## FeSi-type osmium monosilicide in #198
HSE06 results
calculated minimum vertical band gap: 1.210 eV
experimental value: band gap 0.34 eV (cubic FeSi type, 300 K)

## aluminum nitride
GW (G₀W₀@PBEsol) results
calculated minimum vertical band gap: 5.587 eV
experimental value: band gap 6.28 eV (hexagonal, 0 K)

## cubic tungstic oxide
LAK results
calculated minimum vertical band gap: 2.300 eV
experimental value: WO3 (P21/c): smallest direct gap 3.5 eV (direct optical gap, photoelectrochemical)

## ordered In0.5Ga0.5As in #156
HSE06 results
calculated minimum vertical band gap: 0.285 eV
experimental value: In0.5Ga0.5As (alloy, F-43m): band gap 0.72 eV (polycrystal, 300 K, direct, n = 5e16 to 2.5e18 cm-3, photoconductivity)

## NaBiO2 in #11
HSE06@PBE results
calculated minimum vertical band gap: 2.872 eV

## MgZnSSe in #156
HSE06 results
calculated minimum vertical band gap: 2.967 eV

## InGa3Se3S in P3m1, at 1.5 GPa
PBEsol+D3(BJ) results
calculated minimum vertical band gap: 0.620 eV

## ScAlIn2N4 in #10
HSE06 results
calculated minimum vertical band gap: 2.314 eV

## wurtzite boron nitride, (10-10) biaxial strain, ε = -3%
HSE06@PBE results
calculated minimum vertical band gap: 9.487 eV
experimental value: BN (hexagonal (layered), P63/mmc): smallest direct gap 6.42 eV (film, 300 K, photocurrent excitation spectroscopy)

## bismuth scandate in #99
LDA results
calculated minimum vertical band gap: 2.255 eV

## yttrium mononitride in #225, fixed LaN cell
PBE0 results
calculated minimum vertical band gap: 2.642 eV

## Cd2TiGeO6 in #146
HSE06 results
calculated minimum vertical band gap: 3.883 eV